Simulation summary

Task: estimate the PBE result for RbBF4 (P4/mbm).
Answer: theoretical density 3.724 g cm⁻³, mean nearest-neighbour (NN) spacing 1.822 Å, cell length a 5.414 Å, c 5.241 Å and mean bond length between the B site and its 6 nearest neighbours 1.735 Å

Measurements on LaSi2 (tetragonal, ThSi2 type, I41/amd) find a density of 5 g/cm³.
Task: estimate the PBEsol result for lanthanum disilicide (P6/mmm).
Answer: theoretical density 5.159 g cm⁻³, mean nearest-neighbour (NN) spacing 2.647 Å, cell length a 4.106 Å, c 4.301 Å and mean bond length between the Si site and its 3 nearest neighbours 2.370 Å

Q: What does r2SCAN give for Sr2TiFeO6 (Fm-3m) (-1.5% uniaxial strain parallel to [110])?
A: The theoretical density is 5.487 g cm⁻³, the mean nearest-neighbour (NN) spacing is 2.054 Å, the shortest O–neighbor distance in the first coordination shell is 1.877 Å, the first-shell O bond distance (max.) is 1.954 Å and the mean transverse normal strain is 0.722 %.

In experiments on PbS (Fm-3m), the density is 7.5 g/cm³ (cubic) and a = 5.94 Å (295 K, synchrotron X-ray powder diffraction).
Q: What does PBE give for B1 lead sulphide?
A: The theoretical density is 7.347 g cm⁻³, the mean nearest-neighbour (NN) spacing is 3.001 Å, the cell length a is 6.003 Å and the mean bond length between the Pb site and its 6 nearest neighbours is 3.001 Å.

Q: What does PBE give for CoCu2 (C2/m)?
A: The theoretical density is 8.807 g cm⁻³, the mean nearest-neighbour (NN) spacing is 2.462 Å, the cell length a is 8.198 Å, the lattice parameter b is 3.571 Å, the c is 5.114 Å and the angle between the a and c axes of the conventional cell is 110.4 °.

Q: What does PBEsol give for tin ditelluride (Fd-3m)?
A: The theoretical density is 6.855 g cm⁻³, the mean nearest-neighbour (NN) spacing is 2.971 Å, the cell length a is 11.32 Å and the mean bond length between the Te site and its 3 nearest neighbours is 2.971 Å.

Task: estimate the PBEsol result for MnPt3 (P4/mmm) (remark: not the ground state).
Answer: theoretical density 18.26 g cm⁻³, mean nearest-neighbour (NN) spacing 2.738 Å, cell length a 3.871 Å, c 3.884 Å and mean bond length between the Mn site and its 12 nearest neighbours 2.741 Å

Q: What does PBE give for TaNbCo4 (P-6m2) (opposite spins on successive (11-20) layers)?
A: The theoretical density is 11.16 g cm⁻³ and the mean nearest-neighbour (NN) spacing is 2.500 Å.

Q: What does PBE give for In3Ga2N5 (R-3m)?
A: The theoretical density is 7.838 g cm⁻³, the mean nearest-neighbour (NN) spacing is 2.256 Å, the cell length a is 3.210 Å, the c is 39.46 Å and the mean bond length between the In site and its 6 nearest neighbours is 2.320 Å.

Task: estimate the rVV10 result for Sc4SeTe5 (Cm).
Answer: theoretical density 5.068 g cm⁻³, mean nearest-neighbour (NN) spacing 2.824 Å, cell length a 14.92 Å, lattice parameter b 3.901 Å, c 10.19 Å and angle between the a and c axes of the conventional cell 97.83 °

Q: What does PBE+D3(BJ) give for ScNbSe2Te2 (P-6m2)?
A: The theoretical density is 6.197 g cm⁻³, the mean nearest-neighbour (NN) spacing is 2.728 Å, the cell length a is 3.739 Å, the c is 12.20 Å and the mean bond length between the Nb site and its 6 nearest neighbours is 2.802 Å.

Experimentally, BiTaO4 (phase not stated) has a density of 9.149 g/cm³ (from XRD lattice parameters).
Q: What does PBEsol give for BiTaO4 (I41/amd)?
A: The theoretical density is 8.027 g cm⁻³, the mean nearest-neighbour (NN) spacing is 1.939 Å, the cell length a is 7.453 Å, the c is 6.763 Å and the smallest separation between any bismuth atom and another atom is 2.362 Å.

Q: What does PBE give for Ga2NP (P3m1)?
A: The theoretical density is 4.745 g cm⁻³, the mean nearest-neighbour (NN) spacing is 2.090 Å, the cell length a is 3.553 Å, the c is 5.904 Å and the mean first-shell distance at the Ga site is 2.088 Å.

Q: What does rev-vdW-DF2 give for GePbO2 (P4mm) (remark: doubtful)?
A: The theoretical density is 7.841 g cm⁻³.

Task: estimate the PBEsol result for GaInAs2 (P3m1).
Answer: theoretical density 5.459 g cm⁻³, mean nearest-neighbour (NN) spacing 2.502 Å, cell length a 4.142 Å, c 6.848 Å and mean bond length between the As site and its 4 nearest neighbours 2.548 Å

Q: What does PBEsol give for Sc2AlN3 (Immm)?
A: The theoretical density is 4.261 g cm⁻³, the mean nearest-neighbour (NN) spacing is 2.126 Å, the cell length a is 3.061 Å, the lattice parameter b is 4.419 Å, the c is 9.157 Å and the mean bond length between the Al site and its 6 nearest neighbours is 2.131 Å.

Q: What does PBEsol give for GeZrO4 (P-4m2)?
A: The theoretical density is 5.997 g cm⁻³, the mean nearest-neighbour (NN) spacing is 1.947 Å, the cell length a is 3.429 Å, the c is 5.365 Å and the mean bond length between the Ge site and its 4 nearest neighbours is 1.916 Å.

Experimentally, unstrained ZnTe (cubic, F-43m) has a density of 5.636 g/cm³ (single crystal, 298 K).
Q: What does PBE give for sphalerite zinc telluride (biaxially strained by +2% in the (001) plane)?
A: The theoretical density is 5.335 g cm⁻³, the mean nearest-neighbour (NN) spacing is 2.693 Å, the shortest Zn–neighbor distance in the first coordination shell is 2.693 Å, the first-shell Zn bond distance (max.) is 2.693 Å and the lattice strain Δd/d0 of the (001) planes is -2.155 %.

Task: estimate the PBEsol result for CdCo2SiO6 (P-3m1).
Answer: theoretical density 5.967 g cm⁻³, mean nearest-neighbour (NN) spacing 1.876 Å, cell length a 3.177 Å, c 11.28 Å and mean bond length between the Co site and its 5 nearest neighbours 1.852 Å

Task: estimate the PBE result for Ba2Bi (I4/mmm).
Answer: theoretical density 5.793 g cm⁻³, mean nearest-neighbour (NN) spacing 3.639 Å, cell length a 5.361 Å, c 19.30 Å and mean first-shell distance at the Ba site 4.013 Å

Task: estimate the PBEsol result for MgZnTi2O6 (Cm).
Answer: theoretical density 4.064 g cm⁻³, mean nearest-neighbour (NN) spacing 1.854 Å, cell length a 12.79 Å, lattice parameter b 3.167 Å, c 5.802 Å and angle between the a and c axes of the conventional cell 101.9 °

Q: What does PBE give for GdScSb4 (Amm2)?
A: The theoretical density is 7.265 g cm⁻³, the mean nearest-neighbour (NN) spacing is 3.131 Å, the cell length a is 4.378 Å, the lattice parameter b is 4.377 Å, the c is 16.44 Å and the mean bond length between the Gd site and its 10 nearest neighbours is 3.309 Å.

Task: estimate the PBEsol result for ScCu2InO4 (P312).
Answer: theoretical density 5.523 g cm⁻³, mean nearest-neighbour (NN) spacing 1.902 Å, cell length a 5.652 Å, c 11.44 Å and mean bond length between the In site and its 6 nearest neighbours 2.182 Å

Q: What does PBE give for CaCd2ZnO4 (P1)?
A: The theoretical density is 5.125 g cm⁻³, the mean nearest-neighbour (NN) spacing is 2.110 Å, the cell length a is 6.720 Å, the lattice parameter b is 6.742 Å and the c is 7.182 Å.